DFT results

yttrium orthovanadate (No. 141) by r²SCAN => direction-averaged lattice contribution to the thermal conductivity at 300 K 9.316 W m-1 K-1, κ_L perpendicular to c at 300 K 8.194 W m-1 K-1, lattice thermal conductivity in the c direction at 300 K 11.56 W m-1 K-1, lattice thermal conductivity (κ_xx + κ_yy + κ_zz)/3 at 300 K with one isotope per element 9.327 W m-1 K-1; vs lab value: thermal conductivity 9.5 W/(m K) (single crystal, along c, undoped, approximate literature average), thermal conductivity 8.9 W/(m K) (in the basal plane, 295 K, quasi-one-dimensional flash method)
LaCuO2 (P63/mmc) by r²SCAN => E_form -2.50 eV atom⁻¹
Cs2SrI3Cl (No. 71) by GGA-PBEsol => CBM effective mass 0.34 m₀
ordered Cd0.5Zn0.5S0.75Se0.25 (No. 35) by Stillinger-Weber (force field) => volume per atom 23.0 Å^3/atom
MnPt4 (No. 87) by mBEEF (remark: not the ground state) => volume per atom 14.6 Å^3/atom
Sr2Au2MgO2Se2 (No. 139) by r²SCAN => CBM effective mass 0.15 m₀
Pd7Au (No. 225) by HISS+SOC => electronic DOS in a window of about ±0.2 eV centered on the Fermi energy 1.274 states/eV per atom
sulvanite-type copper vanadium telluride by r²SCAN => compression modulus 33 GPa
RbMgCl3 (Pm-3m), -1% biaxial strain in the (110) plane by PET-OMAD-S+D3(BJ) (machine-learned potential) => strain energy per atom 1.140 meV per atom, direction-averaged in-plane stress σ_ip (positive for tension) -0.791 GPa
Tl3BiS4 (No. 139) by HSE => frequency of the lowest Γ-point optical mode (negative values denote imaginary frequencies) -111.8 cm^-1
Sn2PdTeS4Se (No. 1) by r²SCAN+D3(BJ) (remark: without LO-TO splitting) => highest Γ-point phonon frequency 314 cm^-1
GeSeSO8 (Cm) by r²SCAN+rVV10 => E_form -1.07 eV atom⁻¹
ordered BeSnP0.5As1.5 (No. 5) by HSE => frequency of the lowest Γ-point optical mode (negative values denote imaginary frequencies) 88.90 cm^-1
LaRhAs (No. 109), -1.5% biaxial strain in the (001) plane by GGA-PBEsol (remark: without LO-TO splitting) => highest Γ-point phonon frequency 252 cm^-1
SrMgOTe (P63mc) by r²SCAN+D3(BJ)-ATM => hole effective mass m_h* harmonically averaged over directions 0.499 m₀
SrAgSi (P63/mmc) by r²SCAN => electronic DOS in a window of about ±0.2 eV centered on the Fermi energy 0.794 states/eV per atom
SrCaAlNbO6 (F-43m) by r²SCAN+D3(BJ)-ATM => hole effective mass m_h* harmonically averaged over directions 1.155 m₀, highest zone-center phonon frequency of the computed cell 884.5 cm^-1
cinnabar (mercuric sulfide), -1.6% biaxial strain in the (11-20) plane by rVV10 (remark: without LO-TO splitting) => highest Γ-point phonon frequency 311 cm^-1; vs lab value: unstrained HgS (P3121): highest zone-centre phonon 342 cm⁻¹ (Raman and infrared spectroscopy)
CdZn2STe2 (No. 21) by HSE => E_form -0.49 eV atom⁻¹
BaAlNiGe2 (No. 22) by BEEF-vdW => calculated energy gap 0.00 eV
SiCl3 (No. 148), at 8 GPa by PET-OMAD-S+D3(BJ) (machine-learned potential) => frequency of the lowest Γ-point optical mode (negative values denote imaginary frequencies) 71.97 cm^-1
Hf2Pd2LiAg (No. 38) by BEEF-vdW => electronic DOS in a window of about ±0.2 eV centered on the Fermi energy 0.426 states/eV per atom
Ca3MgSe4 (No. 215) by PBEsol+D3(BJ) => volume per atom 31.5 Å^3/atom
La2AuCu (Pm) by SG4 => E_form -0.43 eV atom⁻¹
Rb2CdCl2Br2 (No. 139) by HSE => c33 30.80 GPa, c44 4.90 GPa, ν (Hill average) 0.310, polycrystalline longitudinal elastic wave velocity v_l 2.811 km s⁻¹, transverse acoustic velocity v_T in polycrystalline form 1.474 km s⁻¹, Debye temperature (elastic) 151.3 K
Zr2AgAl (No. 47) by SCAN => volume per atom 19.3 Å^3/atom
BaRu2AsP (No. 107) by HSE => calculated energy gap 0.00 eV
ordered Cs1.5K0.5Mo0.5W0.5O4 (No. 156) by AM05 => E_form -2.32 eV atom⁻¹
GeBi2SeTe3 (No. 160), +3.6% biaxial strain in the (11-20) plane, other dimensions held by GFN1-xTB (tight binding) => frequency of the lowest Γ-point optical mode (negative values denote imaginary frequencies) 16.19 cm^-1
Zr3PtAl3Si2 (No. 189) by GGA-PBEsol => frequency of the lowest Γ-point optical mode (negative values denote imaginary frequencies) 72.77 cm^-1
ordered K0.5Rb0.5HF2 (No. 97) by PET-MAD-S 1.6 (machine-learned potential) => modulus of rigidity (Hill average) 12.37 GPa, VRH Young's modulus 32.72 GPa, c11 46.77 GPa, c12 27.38 GPa, c13 21.05 GPa, c33 45.75 GPa
SrMgGa3 (No. 119) by SevenNet-0 (machine-learned potential) (remark: without LO-TO splitting) => highest Γ-point phonon frequency 191 cm^-1